DFT results

Crystal	Space group	System	measured	Functional	Result
AgMgPt4	#216	-	-	PET-OMat-S (machine-learned potential)	E_form -0.29 eV atom⁻¹
CoCuRhTi	#47	-	-	MACE-MPA-0 (machine-learned potential)	atomic volume 12.9 A^3/atom
La3RuSn	#221	at 4 GPa	-	HSE12s	calculated bandgap 0.00 eV
S4V5	#87	+1.2% biaxial strain in the (100) plane	unstrained S4V5 (I4/m): a = 8.988, c = 3.224 Å (diffraction)	r²SCAN	unit cell dimension c 3.206 Å; calculated density 4.961 g/cc; mean nearest-neighbour (NN) spacing 2.348 Å; minimum first-shell coordination distance d_min of V 2.321 Å; maximum distance from V to its first-shell neighbors 2.626 Å; strain perpendicular to the (100) plane -1.031 %
Pt3Ni3Cd2	Pmmm	-	-	HSE06	atomic volume 15.1 A^3/atom
Ta2MnFeIr2Al2	P-4m2	-	-	GGA-PBEsol	lowest Γ-point phonon frequency excluding acoustic modes (imaginary reported as negative) 108.5 cm-1
Rb3RhH6	Fm-3m	at 3 GPa	-	HSE06	atomic volume 15.0 A^3/atom
In3La	#221	-	-	r²SCAN	lowest Γ-point phonon frequency excluding acoustic modes (imaginary reported as negative) 68.14 cm-1
Bi2GeIn4Te	#121	-	-	PET-OMAD-S+D3(BJ) (machine-learned potential)	GH 13.19 GPa; polycrystalline Young's modulus (Hill) 35.72 GPa; C11 52.56 GPa; C12 35.55 GPa; C13 34.73 GPa; C33 52.42 GPa
Co8Mn	#139	-	-	SevenNet-l3i5 (machine-learned potential)	lowest Γ-point phonon frequency excluding acoustic modes (imaginary reported as negative) 130.9 cm-1
TiMo2Al2	P4/mbm	-1.2% biaxial strain in the (110) plane	-	HSE06	calculated bandgap 0.00 eV
S5Sn3Te3Zr	#156	at 1.5 GPa	-	HSE06+D3(BJ)	average DOS within approximately ±0.4 eV of the Fermi level 0.152 states/eV per atom